DFT results

We ran GGA-PBE on Ge<sub>3</sub>As<sub>4</sub> (P6<sub>3</sub>/m) (remark: doubtful) and found that its density of electronic states g(E) within roughly 0.4 eV on either side of the Fermi level is 0.252 states/eV per atom.

When ordered In<sub>0.5</sub>Ga<sub>0.25</sub>Al<sub>0.25</sub>Sb<sub>0.25</sub>As<sub>0.75</sub> (Cm) (-4.5% uniaxial strain along [100], other dimensions held) is calculated with PET-OMat-S (machine-learned potential), the elastic strain energy is 18.83 meV atom⁻¹ and the stress along the uniaxial loading direction (positive for tension) is -4.868 GPa.

When a 2D form of TaWTe<sub>4</sub> is calculated with GGA-PBE, the electron work function is 4.89 eV.

We ran GGA-PBEsol on Pt6GeSi2 (P31m) (at 2 GPa) and found that its cell parameter a is 6.593 Å, its cell length c is 3.492 Å, its mass density is 16.41 g cm⁻³, its average nearest-neighbor distance is 2.429 Å, its minimum first-shell coordination distance d<sub>min</sub> of Pt is 2.361 Å and its distance from platinum to the furthest atom in its first coordination sphere is 2.870 Å.

When ilmenite NaSbO<sub>3</sub> (+1.2% biaxial strain in the (0001) plane) is calculated with revPBE, the elastic strain energy is 3.061 meV atom⁻¹ and the mean in-plane stress σ<sub>∥</sub> (positive = tensile) is 2.776 GPa.

We ran PBE+U on CuZnVO<sub>4</sub> (P4<sub>1</sub>22) and found that its cell parameter a is 5.988 Å and its cell length c is 8.532 Å.

When Si<sub>3</sub>GeAs<sub>4</sub>SeO (P1) is calculated with PBEsol0, the calculated smallest valence-to-conduction band gap at the same k-point is 1.899 eV.

We ran GGA-PBE on FeIrNi<sub>2</sub> (Pmm2) (+0.5% uniaxial strain along [010]) and found that its net spin moment is 1.05 Bohr magnetons per atom.

When Ga2AlSb3 (C2/m) (-1% biaxial strain in the (001) plane) is calculated with r²SCAN, the volume per atom is 22.9 Å³/atom.

We ran LDA on RuGe (Pm-3m) (on the lattice of RuSi) (remark: without LO-TO splitting) and found that its highest-frequency Γ mode without LO–TO splitting is 219 cm^-1.

We ran GGA-PBEsol on sinoite (Si<sub>2</sub>N<sub>2</sub>O) and found that its ΔE<sub>f</sub> is -1.73 eV/atom. Measurements on it find a formation enthalpy of -1.917 eV/atom (sinoite, 298.15 K).

We ran LDA on mazorite (Ba<sub>3</sub>P<sub>2</sub>O<sub>8</sub>) and found that its calculated E<sub>gap</sub> is 5.37 eV.

We ran LAK on C (Fd-3m) (remark: without LO-TO splitting) and found that its highest-frequency Γ mode without LO–TO splitting is 1341 cm^-1. In the lab, it shows a highest zone-centre phonon of 1332 cm⁻¹ (diamond, single crystal, Raman).

When SiGeAs<sub>2</sub>O (P2<sub>1</sub>) is calculated with rSCAN (remark: doubtful: it includes the strain energy of another functional's geometry), the ΔE<sub>f</sub> is -0.60 eV/atom.

We ran rev-vdW-DF2 on BAs (P6<sub>3</sub>/mmc) and found that its volume per atom is 18.5 Å³/atom. Measurements on BAs (F-43m) find a volume of 13.63 Å³/atom (diffraction).

When TaVSe5 (I4mm) (at 1.5 GPa) is calculated with GGA-PBE, the cell parameter a is 6.642 Å, the cell length c is 11.53 Å, the mass density is 4.094 g cm⁻³, the average nearest-neighbor distance is 2.342 Å, the minimum first-shell coordination distance d<sub>min</sub> of Se is 2.289 Å and the distance from selenium to the furthest atom in its first coordination sphere is 2.463 Å.